MoReS<sub>4</sub>, nanosheet, -0.8% biaxial strain in its plane; PBEsol (remark: doubtful: the average over energy may be far from the value at the Fermi level itself, and can even change the other way); N(E) within ~0.2 eV of E<sub>F</sub> 0.514 states/eV per atom
ordered Sn<sub>0.25</sub>Si<sub>0.75</sub> (#115), on the lattice of GeSi3; LDA (remark: doubtful); N(E) within ~0.2 eV of E<sub>F</sub> 0.032 states/eV per atom
HfTa<sub>4</sub>N<sub>5</sub> (#139), at 3 GPa; rVV10; N(E) within ~0.2 eV of E<sub>F</sub> 0.329 states/eV per atom
Cs<sub>5</sub>Ag<sub>3</sub> (#156); PBE; N(E) within ~0.2 eV of E<sub>F</sub> 0.692 states/eV per atom
WPdGe (#189); rSCAN; N(E) within ~0.2 eV of E<sub>F</sub> 0.622 states/eV per atom
Lu<sub>2</sub>Sc<sub>2</sub>Si<sub>3</sub> (#187), at 8 GPa; PW91; N(E) within ~0.2 eV of E<sub>F</sub> 0.623 states/eV per atom
CoPt2NiGe4 (Pm), -1.6% uniaxial strain along [100]; r2SCAN; N(E) within ~0.2 eV of E<sub>F</sub> 0.380 states/eV per atom; E<sub>strained</sub> − E<sub>unstrained</sub> 2.003 meV/atom; uniaxial normal stress (compression negative) -2.345 GPa
Sr3Hg2 (P4/mbm); PBE (remark: doubtful); N(E) within ~0.2 eV of E<sub>F</sub> 0.930 states/eV per atom
molybdenum mononitride (#194), -2.4% biaxial strain in the (0001) plane, other dimensions held; TPSS; N(E) within ~0.2 eV of E<sub>F</sub> 0.339 states/eV per atom
WVSi<sub>2</sub> (#25), +2.4% biaxial strain in the (010) plane; PBEsol+SOC; N(E) within ~0.2 eV of E<sub>F</sub> 0.621 states/eV per atom; Fermi velocity averaged over the Fermi surface 3.326 10⁵ m/s
iron(II) titanate (#148), on the lattice of FeNiO3; PBE+rVV10L; N(E) within ~0.2 eV of E<sub>F</sub> 0.320 states/eV per atom; spin polarisation of the electronic states near the Fermi level -99.99 %; maximum local spin moment 3.477 μ_B; vs observed: unstrained FeTiO3 (R-3): ordered moment 4 μB (for Fe, approximate, neutron diffraction)
TaMoN<sub>2</sub> (#156), +0.5% uniaxial strain along [0001]; r2SCAN; N(E) within ~0.2 eV of E<sub>F</sub> 0.312 states/eV per atom
CoCu2Al3 (P4/mmm); PBEsol; N(E) within ~0.2 eV of E<sub>F</sub> 0.343 states/eV per atom; spin polarisation of the electronic states near the Fermi level -17.91 %; maximum local spin moment 0.460 μ_B
FeNi (#166), on the lattice of FePd; PBEsol; N(E) within ~0.2 eV of E<sub>F</sub> 1.364 states/eV per atom; Fermi velocity averaged over the Fermi surface 2.684 10⁵ m/s; spin polarisation of the electronic states near the Fermi level -74.06 %; maximum local spin moment 2.914 μ_B; vs observed: unstrained FeNi (alloy, Fm-3m): ordered moment 2.6 μB (for Fe, neutron diffuse scattering)
CuZnO2 (P3m1), at 12 GPa; PBE+D4; N(E) within ~0.2 eV of E<sub>F</sub> 0.602 states/eV per atom; Fermi velocity averaged over the Fermi surface 2.346 10⁵ m/s
GaAl<sub>6</sub> (#12); PBE (remark: doubtful: the k-mesh, or the interpolation on it, may be too coarse); N(E) within ~0.2 eV of E<sub>F</sub> 0.391 states/eV per atom
ordered Hf<sub>0.6</sub>Zr<sub>0.4</sub>C (#166), +2% uniaxial strain along [0001], other dimensions held; PBE; N(E) within ~0.2 eV of E<sub>F</sub> 0.143 states/eV per atom; E<sub>strained</sub> − E<sub>unstrained</sub> 7.295 meV/atom; uniaxial normal stress (compression negative) 9.196 GPa
fluorite-type cobalt disilicide, at 6 GPa; LDA; N(E) within ~0.2 eV of E<sub>F</sub> 0.337 states/eV per atom; Fermi velocity averaged over the Fermi surface 7.600 10⁵ m/s
Ba<sub>2</sub>TaTiO<sub>6</sub> (#225); PBE; N(E) within ~0.2 eV of E<sub>F</sub> 0.239 states/eV per atom; Voigt–Reuss–Hill shear modulus 98.63 GPa; Hill-averaged Young's modulus 246.2 GPa; elastic constant C<sub>11</sub> 295.8 GPa; elastic constant C<sub>12</sub> 96.57 GPa; elastic constant C<sub>44</sub> 97.98 GPa
HgSiN<sub>2</sub> (#156), +2.4% biaxial strain in the (11-20) plane, other dimensions held; PBEsol (remark: doubtful); N(E) within ~0.2 eV of E<sub>F</sub> 0.128 states/eV per atom
RuCuAl (#69), +2.4% uniaxial strain along [001]; PBEsol; N(E) within ~0.2 eV of E<sub>F</sub> 0.655 states/eV per atom; E<sub>strained</sub> − E<sub>unstrained</sub> 3.423 meV/atom; uniaxial normal stress (compression negative) 3.215 GPa
In<sub>3</sub>Te<sub>2</sub>S (#139), at 6 GPa; LDA; N(E) within ~0.2 eV of E<sub>F</sub> 0.398 states/eV per atom
ZnAl (#65); rev-vdW-DF2; N(E) within ~0.2 eV of E<sub>F</sub> 0.365 states/eV per atom; Fermi velocity averaged over the Fermi surface 13.53 10⁵ m/s
3R-lithium titanium disulfide; PW91; N(E) within ~0.2 eV of E<sub>F</sub> 0.603 states/eV per atom; Fermi velocity averaged over the Fermi surface 3.144 10⁵ m/s
Ir<sub>2</sub>PtNiSi<sub>4</sub> (#6), -3% biaxial strain in the (100) plane, other dimensions held; AM05; N(E) within ~0.2 eV of E<sub>F</sub> 0.242 states/eV per atom; E<sub>strained</sub> − E<sub>unstrained</sub> 41.51 meV/atom; average in-plane stress (tensile positive) -17.25 GPa
TiSSe (#164); GFN1-xTB (tight binding) (remark: doubtful: it relaxed to a cell whose proportions differ from the given one's by over 8%); N(E) within ~0.2 eV of E<sub>F</sub> 0.629 states/eV per atom; elastic constant C<sub>11</sub> 99.27 GPa; elastic constant C<sub>12</sub> 23.51 GPa; elastic constant C<sub>13</sub> 25.88 GPa; elastic constant C<sub>33</sub> 78.36 GPa; elastic constant C<sub>44</sub> 0.01 GPa
layered perovskite distrontium ruthenate (#139), -2% uniaxial strain along [100]; PBE; N(E) within ~0.2 eV of E<sub>F</sub> 0.476 states/eV per atom; spin polarisation of the electronic states near the Fermi level 3.55 %; maximum local spin moment 0.113 μ_B; E<sub>strained</sub> − E<sub>unstrained</sub> 3.220 meV/atom; uniaxial normal stress (compression negative) -3.475 GPa
ordered Sn<sub>0.5</sub>Ge<sub>1.5</sub>Pb (#119); PBE; N(E) within ~0.2 eV of E<sub>F</sub> 0.157 states/eV per atom
BeCo2Ge (Fm-3m); PBEsol (remark: doubtful); N(E) within ~0.2 eV of E<sub>F</sub> 0.490 states/eV per atom
PtFeNiAl (#216); PBE; N(E) within ~0.2 eV of E<sub>F</sub> 1.014 states/eV per atom; Fermi velocity averaged over the Fermi surface 2.752 10⁵ m/s; spin polarisation of the electronic states near the Fermi level -57.49 %; maximum local spin moment 3.000 μ_B
Mo (P63/mmc); r2SCAN; N(E) within ~0.2 eV of E<sub>F</sub> 1.188 states/eV per atom; Fermi velocity averaged over the Fermi surface 5.390 10⁵ m/s; energy relative to bcc 485.8 meV/atom
Ba<sub>2</sub>Au<sub>2</sub>CS (#187), on the lattice of Ba2Ag2CS; r2SCAN; N(E) within ~0.2 eV of E<sub>F</sub> 0.171 states/eV per atom